DFT results

cadmium thiogallate (CdGa₂S₄)
functional: DFT (PBE)
lowest optical phonon at the zone centre (negative if imaginary): 79.16 cm⁻¹
mean electronic relative permittivity: 5.856
long-wavelength refractive index (mean over directions): 2.420
birefringence (extraordinary less ordinary index): 0.003
expt.: electronic permittivity = 6.2 (along c, 300 K), refractive index = 2.3 (single crystal, at 500 nm, in the basal plane)

SrPbTi2O6 (space group P4/mmm), on the lattice of SrCaTi2O6
functional: SevenNet-0 (machine-learned potential)
shear modulus (Hill average): 97.97 GPa
Young's modulus (Hill average): 251.5 GPa
elastic constant C11: 332.6 GPa
elastic constant C12: 123.9 GPa
elastic constant C13: 124.7 GPa
elastic constant C33: 330.8 GPa

PbSi₅ (space group P2/m)
functional: PW91
density of states within about 0.4 eV of the Fermi level: 0.095 states/eV per atom

As₃Ge₅ (space group P4/mmm), P4/mmm configuration, 42% heteroatomic pairs
functional: LDA+SOC
theoretical band gap: 0.00 eV

O₆Sn₂TiZr (space group R3m)
functional: SevenNet-l3i5 (machine-learned potential)
elastic Debye temperature: 330.5 K

ordered Cd₀.₈Hg₀.₂Te (space group Imm2), uniaxial strain ε = +1% along [100]
functional: DFT (PBEsol)
energy relative to the unstrained cell: 0.375 meV/atom
uniaxial stress, positive in tension: 0.396 GPa

GeSb2S4 (space group R-3m)
functional: DFT (r2SCAN)
remark: doubtful: it includes the strain energy of another functional's geometry
energy of formation: -0.04 eV per atom

PbSiAs2 (space group R3m)
functional: PBE+D3(BJ)
energy of formation: 0.16 eV per atom

HfS₆SnZr (space group P3m1)
functional: PET-OMAD-S+D3(BJ) (machine-learned potential)
elastic constant C44: 17.48 GPa
Poisson's ratio (Hill average): 0.234

AgAlNi₂ (space group Fm-3m)
functional: MS2
theoretical band gap: 0.00 eV

AlTe₄V, isolated sheet
functional: DFT (PBEsol)
remark: not the ground state
theoretical band gap: 0.00 eV

Ga₂In₂SSe₃ (space group P3m1), under biaxial strain of +1% in the (0001) plane
functional: PBE+D3(BJ)
mean electron mass: 0.10 electron masses

In5P2As3 (space group Imm2)
functional: PET-MAD-S 1.6 (machine-learned potential)
volume: 27.3 Å³ per atom

Ag₂Ga₂SSeTe₂, isolated sheet
functional: PBEsol+D3(BJ)
remark: doubtful
work function: 4.94 eV

GeNiPdSi (space group P2₁/m)
functional: DFT (PBEsol)
mean distance from the Pd site to its 10 nearest neighbours: 2.633 Å

CdCl₂, isolated sheet, uniaxial ΔL/L0 = +3% along the in-plane direction orthogonal to a shortest lattice vector
functional: DFT (LDA)
ionization potential: 8.14 eV

ZrTiO4 (space group I-4m2), +2% biaxial strain in the (001) plane, other dimensions held
functional: DFT (PBE)
remark: without LO-TO splitting
top optical phonon: 580 cm⁻¹
expt.: unstrained ZrTiO4 (alloy, Pbcn): highest zone-centre phonon = 799 cm⁻¹ (Raman spectroscopy)

Sb₂Se₂SnTe₂ (space group R-3m), +1.6% biaxial strain in (0001), no Poisson relaxation
functional: DFT (r2SCAN)
density of states within about 0.2 eV of the Fermi level: 0.323 states/eV per atom
energy relative to the unstrained cell: 5.237 meV/atom
mean in-plane stress, positive in tension: 1.781 GPa

SnGeTe2 (space group R-3m)
functional: DFT (LDA)
volume: 28.4 Å³ per atom

ordered Nb₁.₅Ta₁.₅Al (space group Pmm2)
functional: DFT (PBEsol)
density of states within about 0.2 eV of the Fermi level: 1.371 states/eV per atom

BiF₆KNa₂ (space group Fm-3m)
functional: PW91
mean electron mass: 1.38 electron masses

w-BN (space group P63mc)
functional: DFT (PBEsol)
elastic Debye temperature: 1906 K
expt.: Debye temperature = 1460 K (w-BN (wurtzite))

galena (PbS), uniaxial strain ε = +1.2% along [001]
functional: DFT (PBEsol)
remark: without LO-TO splitting
top optical phonon: 79 cm⁻¹
expt.: unstrained PbS (Fm-3m): highest zone-centre phonon = 65 cm⁻¹ (at 300 K)

AlCTiW (space group P-6m2), P-6m2 configuration, 0% heteroatomic pairs
functional: DFT (r2SCAN)
density of states within about 0.4 eV of the Fermi level: 0.374 states/eV per atom

AlO₄Ta (space group P-4m2)
functional: GLLB-SC
theoretical band gap: 5.31 eV

LuFeO3 (space group P63cm), -0.8% uniaxial strain along [0001]
functional: DFT (PBE)
mean transverse strain: 0.278 %

FeO₄V (space group Cmcm), applied [010]–[001] shear of +0.75%
functional: DFT (PBEsol)
net moment: 0.80 μB per atom

BCCo₄ (space group I422), ferromagnetically ordered
functional: DFT (PBEsol)
density of states within about 0.2 eV of the Fermi level: 1.066 states/eV per atom
spin polarisation near the Fermi level: -52.28 %
largest spin moment on one atom: 0.968 μB

SnSiO4 (space group Pmma), at 6 GPa
functional: PET-MAD-S 1.6 (machine-learned potential)
volume: 21.0 Å³ per atom

La2NiTiO6 (space group Fm-3m)
functional: DFT (LDA)
volume: 11.3 Å³ per atom

La₂NiS₆Zn (space group R-3), under biaxial strain of +1% in the (0001) plane
functional: SevenNet-0 (machine-learned potential)
volume: 20.1 Å³ per atom

MoNb₂Se₈W (space group Pmm2), under biaxial strain of +1% in the (010) plane
functional: r²SCAN+D3(BJ)
longest distance from Se to its first shell of neighbours: 2.613 Å